1. ZrSnGe₃SiN₈ (Pm): HSE06@PBE calculated minimum vertical band gap 2.579 eV
2. MgCdSSe (P3m1): PBEsol calculated minimum vertical band gap 1.625 eV
3. Hf₂SSe₃ (P3̄m1): SCAN calculated minimum vertical band gap 1.458 eV; vs measured: Hf2SSe3 (alloy, P-3m1): band gap 1.35 eV (300 K, optical absorption edge)
4. Ba₂SbPO₆ (Fm3̄m): optB86b-vdW calculated minimum vertical band gap 2.553 eV
5. Ba2CuO2Cl (R-3m), -1% biaxial strain in the (0001) plane: PBE calculated minimum vertical band gap 2.395 eV
6. GeSi2N4 (Imma), +0.8% biaxial strain in the (001) plane: PBE calculated minimum vertical band gap 1.892 eV
7. alpha-germanium nitride: PBEsol calculated minimum vertical band gap 2.233 eV
8. niobium pentoxide (I4/mmm): PBEsol calculated minimum vertical band gap 0.990 eV; vs measured: Nb2O5 (orthorhombic, Pbam): band gap 3.5 eV
9. HfZr2GeO8 (P-4m2), at 16 GPa: vdW-DF-cx calculated minimum vertical band gap 1.323 eV
10. cubic perovskite barium titanate: GW (G0W0 from PBE) calculated minimum vertical band gap 3.173 eV; vs measured: band gap 3.41 eV (thermal gap from high-temperature equilibrium conductivity (above 600 C), conductivity minimum vs PO2)
11. LaBiS₃ (P3m1): PBEsol calculated minimum vertical band gap 1.552 eV
12. ZrSiO4 (I41/amd), +1.5% biaxial strain in the (001) plane, other dimensions held: HSE06@PBE calculated minimum vertical band gap 6.980 eV
13. Si₂GeO₆ (C222), ε_biax = -2% in the (100) plane: HSE06@PBE calculated minimum vertical band gap 6.753 eV
14. BiSbSe₂Te, ultrathin sheet, +1% uniaxial strain along the shortest lattice vector: PBE+D3(BJ) calculated minimum vertical band gap 1.208 eV
15. MgO, sheet: LDA calculated minimum vertical band gap 3.838 eV
16. cubic perovskite calcium stannate (Pm3̄m), at 10 GPa: GLLB-SC calculated minimum vertical band gap 5.808 eV
17. rock-salt NaF (Fm-3m), +2% biaxial strain in the (001) plane: HSE06@PBE calculated minimum vertical band gap 8.523 eV; vs measured: unstrained NaF (Fm-3m): band gap 11.5 eV
18. In2Se3, sheet: PBE calculated minimum vertical band gap 0.689 eV
19. Mg₂Zn₂TeSe₃ (Fmm2), ε_biax = -0.75% in the (001) plane: HSE06@PBE calculated minimum vertical band gap 2.389 eV
20. HgCdSeTe (R3m): HSE06 calculated minimum vertical band gap 0.416 eV
21. Cs₂PbSnBr₆ (P4/mmm), ε_biax = +2.4% in the (110) plane: PBE0 calculated minimum vertical band gap 2.502 eV
22. Pb₂SnHf₃O₉ (P3̄m1): PBEsol calculated minimum vertical band gap 2.111 eV
23. WMoO6 (P21), +3.38% shear strain between [100] and [010]: HSE06@PBE calculated minimum vertical band gap 2.938 eV
24. wurtzite zinc selenide, ε_biax = +1% in the (0001) plane: HSE06@PBE calculated minimum vertical band gap 2.395 eV; vs measured: unstrained ZnSe (wurtzite, P63mc): band gap 2.8 eV (0 K, direct)
25. In₃AlP₃As (P3m1): GW (G0W0 from PBE) calculated minimum vertical band gap 1.225 eV
26. AlB3N4 (Imm2): r2SCAN+rVV10 calculated minimum vertical band gap 3.480 eV
27. Ag₂CuClBr₂ (P3m1): PBE (remark: doubtful: the gap is so narrow that the bands may be crossed or inverted) calculated minimum vertical band gap 0.097 eV
28. Ca₃PbF₈ (Pm3̄m): PBE0@PBE calculated minimum vertical band gap 7.849 eV
29. CaCl2 (Fm-3m), +3% biaxial strain in the (001) plane: PBEsol calculated minimum vertical band gap 4.558 eV; vs measured: unstrained CaCl2 (Pnnm): band gap 10.5 eV (single crystal, XPS and quantum yield)
30. BaPbZr₂O₆ (P4/mmm), [001] axis strained uniaxially by -0.8%: HSE06@PBE calculated minimum vertical band gap 4.926 eV
31. Hf₃ZrO₈ (Pmm2), [010] axis strained uniaxially by +3%: HSE06@PBE calculated minimum vertical band gap 6.287 eV
32. Al₄Se₃S (P3m1), +1% uniaxial deformation along [112̄0], cell otherwise fixed: HSE06 calculated minimum vertical band gap 2.986 eV